Simulation summary

compound, symmetry, system, method, remark, result, expt.
RhAl3S6(11-20) surface, R-3, 12.0 Å thin film, r²SCAN+D3(BJ)-ATM, -, surface energy γ 0.85 J m⁻², -
trirutile MgBi2O6, -, "point defect Nb_Mg, substituted fraction x = 1/4", r²SCAN+D3(BJ)-ATM, doubtful, M_tot per cell 0.000 μ_B; max. atomic spin moment ms 0.000 μ_B, -
Ag5Cu2, R-3m, -, DFT (r2SCAN), -, mean atomic volume 15.7 A^3/atom, -
YScN2, Pmmm, "point defect V_N[0] (next to 2 Sc and 4 Y), cell size N_atoms = 24", hybrid DFT (HSE06), -, theoretical widest gap in the density of states around EF 0.711 eV; theoretical HOMO-LUMO gap 0.000 eV, -
Ca2PdAl3, P63/mmc, -, r²SCAN+SOC, -, D(E) averaged from about 0.4 eV below to about 0.4 eV above EF 0.398 states/eV per atom, -
Sn2SSeTe2, C2/m, "point defect S_Sn[0] (next to 2 Se and 4 Te), cell size N_atoms = 36", SOGGA, -, D(E) averaged from about 0.4 eV below to about 0.4 eV above EF 0.295 states/eV per atom, -
Ti2Pt3Ni3, Pmmm, -, DFT-PBEsol, "doubtful: the average over energy may be far from the value at the Fermi level itself, and can even change the other way", D(E) averaged from about 0.4 eV below to about 0.4 eV above EF 0.585 states/eV per atom, -
CaBiS2Br(0 1 0) surface, C2/m, 4.0 Å thin film, MACE-MPA-0 (machine-learned potential), -, surface energy γ 0.27 J m⁻², -
Cs2PdTeO6, P-3m1, "neutral Cs vacancy, 30-atom cell", r²SCAN+rVV10, -, M_tot per cell 1 μ_B; max. atomic spin moment ms 0.073 μ_B, -
HfMo2N3(10-10) surface, P6322, 4.3 Å thin film, DFT (r2SCAN), -, D(E) averaged from about 0.2 eV below to about 0.2 eV above EF 0.583 states/eV per atom, -
Si13C, Imm2, -, hybrid DFT (HSE06), -, formation energy 0.10 eV per atom, -
CoPt2Rh12, I4/m, -, hybrid DFT (HSE06), -, net magnetic moment μ 0.21 μB/atom, -
Y3Zn2Ga, P4/mmm, -, DFT (r2SCAN), -, unit-cell parameter a 3.561 Å; lattice parameter c 10.74 Å; volumetric mass density 5.698 g/cm³; nearest-neighbor distance averaged over all atoms 3.082 Å; shortest nearest-neighbor distance 3.067 Å, -
Ag2HgI4, I-42m, -, PET-MAD-S 1.6 (machine-learned potential), -, mean atomic volume 38.2 A^3/atom, Ag2HgI4 (I-4): volume 36.01 Å³/atom (diffraction)
Ti3Al, I4/mmm, -, r²SCAN+SOC, -, D(E) averaged from about 0.4 eV below to about 0.4 eV above EF 1.000 states/eV per atom, -
RhPt2Cu2Ni3, C2/m, -, DFT (r2SCAN), -, volumetric mass density 13.31 g/cm³; nearest-neighbor distance averaged over all atoms 2.566 Å; unit-cell parameter a 7.108 Å; lattice parameter b 7.522 Å; lattice parameter c 5.133 Å; lattice angle β of the conventional cell 133.6 degrees, -
WPt4, I4/m, "(110) surface, 8.8 Å film", r²SCAN+D3(BJ)-ATM+SOC, -, theoretical electronic band gap 0.00 eV, -
SiGe, Pmma, "point defect Sn_Si (site 3 of 3), substituted fraction x = 1/24", DFT (LDA), -, theoretical widest gap in the density of states around EF 0.416 eV; theoretical HOMO-LUMO gap 0.416 eV, "Si0.5Ge0.5 (alloy, amorphous): optical gap 1.45 eV (film, hydrogenated a-Si,Ge:H, about 50 at.% Ge, glow discharge, Tauc plot)"
Al6N2P3As, Cm, "point defect Pb_Al (site 6 of 6), substituted fraction x = 1/18", DFT (LDA), -, theoretical HOMO-LUMO gap 0.000 eV, -
tetragonal SrTiO3, I4/mcm, "Mg substituting for Sr, 1 in 8", hybrid DFT (HSE06), -, theoretical widest gap in the density of states around EF 3.608 eV; theoretical HOMO-LUMO gap 3.608 eV, "SrTiO3 (perovskite, I4/mcm): band gap 3.25 eV (single crystal, 8 K, time-gated photoluminescence)"
Cd6Zn4Se2Te5S3, Pm, -, MACE-MPA-0 (machine-learned potential), -, VRH shear modulus G 15.90 GPa; Hill Young's modulus EH 42.29 GPa; max. Γ phonon freq. (computed cell) 265.3 cm^-1; enthalpy of mixing ΔH_mix from the R3m end members Cd3Zn2SeTe4 and Cd3Zn2SeS4 27.64 meV atom⁻¹; Voigt-Reuss-Hill Poisson ratio ν_VRH 0.330; polycrystalline longitudinal sound velocity 3.476 km/s, -
Ge4S2SeTe(11-20) surface, R3m, 3.9 Å thin film, HSEsol, doubtful: it includes the strain energy of another functional's geometry, surface energy γ 0.21 J m⁻², -
La2Cu2O5, Pbam, "(100) surface, 8.1 Å film", r²SCAN+SOC, -, surface energy γ 1.65 J m⁻², -
Hf2ZnIn, -, "slab model of the (110) surface, around 8 angstroms thick, outermost indium swapped out for aluminum", v2-sregTM, -, D(E) averaged from about 0.2 eV below to about 0.2 eV above EF 0.912 states/eV per atom, -